Computed values

- rock-salt zirconium mononitride: GGA-PBEsol density of states within about 0.2 eV of the Fermi energy 0.326 states/eV per atom, average electron speed at the Fermi level 10.38 10⁵ m/s, direction-averaged Drude plasma frequency 8.930 eV, ⟨ρλ⟩ (orientational average) 6.537 10⁻¹⁶ Ω m²; vs expt.: ZrN (Fm-3m): plasma energy = 8.07 eV (at room temperature, by spectroscopic ellipsometry, on an epitaxial film)
- cubic LuN2 in Fm-3m, #225: GGA-PBEsol density of states within about 0.2 eV of the Fermi energy 1.224 states/eV per atom, average electron speed at the Fermi level 3.565 10⁵ m/s, direction-averaged Drude plasma frequency 7.130 eV, ⟨ρλ⟩ (orientational average) 4.806 10⁻¹⁶ Ω m²
- cubic Mo2TiNb in Fm-3m, #225: GGA-PBEsol density of states within about 0.2 eV of the Fermi energy 1.075 states/eV per atom, average electron speed at the Fermi level 5.151 10⁵ m/s, direction-averaged Drude plasma frequency 7.828 eV, ⟨ρλ⟩ (orientational average) 5.172 10⁻¹⁶ Ω m²
- cubic ReO3 in Pm-3m, -2.25% uniaxial strain along [110], other dimensions held: GGA-PBE (remark: doubtful) density of states within about 0.2 eV of the Fermi energy 0.212 states/eV per atom
- tetragonal Ti2CuRh in P4/mmm, #123: WC density of states within about 0.2 eV of the Fermi energy 1.168 states/eV per atom, average electron speed at the Fermi level 2.055 10⁵ m/s
- cubic InCu2Y in Fm-3m, #225, lattice parameters set to YAg2In values: DFT-LDA density of states within about 0.2 eV of the Fermi energy 0.396 states/eV per atom, average electron speed at the Fermi level 6.687 10⁵ m/s
- tetragonal TaMoCN in P4/mmm, #123: GGA-PBE density of states within about 0.2 eV of the Fermi energy 0.545 states/eV per atom, average electron speed at the Fermi level 6.295 10⁵ m/s
- tetragonal NiCoGe2 in P4/mmm, #123: WC density of states within about 0.2 eV of the Fermi energy 0.709 states/eV per atom, average electron speed at the Fermi level 3.771 10⁵ m/s, spin polarisation near the Fermi level -34.58 %, maximum local spin moment 0.437 Bohr magnetons